At the SCAN level, a neutral O vacancy (site 1 of 4) in Mg7ZnO8 in P4/mmm (32-atom cell, from the pure elements) (remark: doubtful: it includes the strain energy of another functional's geometry) shows a defect formation energy of 6.72 eV.
At the PBEsol level, a (010) slab of iron palladium antimonide FePdSb4 in P21/c (film 12.7 angstroms in thickness) (remark: doubtful: the cells may differ in a second way, such as a distortion that only some of them made, so their differences needn't come from the stated change) shows an electronic DOS in a window of about ±0.2 eV centered on the Fermi energy of 0.476 states/eV per atom.
At the r2SCAN level, a neutral Zr-on-Pd antisite (site 3 of 4) in MgZr2Pd9 in P4/mmm (24-atom cell) shows an electronic DOS in a window of about ±0.4 eV centered on the Fermi energy of 0.421 states/eV per atom.
According to HSE06, Cs2SnBr4I2 in I4/mmm has a computed E_g of 1.95 eV. In experiments on Cs2SnBr4I2 (alloy, Fm-3m), the optical gap is 1.63 eV (film, UV-vis-NIR absorption edge).
At the PBEsol level, neutral manganese on the calcium site (site 3 of 5) in calcium manganese phosphide Ca5MnP4 in Cm (periodic cell with 30 atoms) (remark: not the ground state) shows a cell spin magnetic moment of 16 Bohr magnetons and a max. atomic spin moment m_s of 3.720 Bohr magnetons.
At the HSEsol level, a (311) slab of L12 Pt3Ag in Pm-3m (film 5.9 angstroms in thickness) shows an electronic DOS in a window of about ±0.2 eV centered on the Fermi energy of 0.680 states/eV per atom.
At the r2SCAN level, neutral hydrogen at an interstitial site in vanadium chromium germanide V6CrGe in Pm-3 (vs. pure elements, 32 atoms/cell) shows a defect formation energy of -0.23 eV.
At the HSE06 level, a tin dopant on a selenium site in GeSe2 (germanium diselenide) in I-42d (on 1 of 32 sublattice sites) shows a substitution energy of 1.22 eV.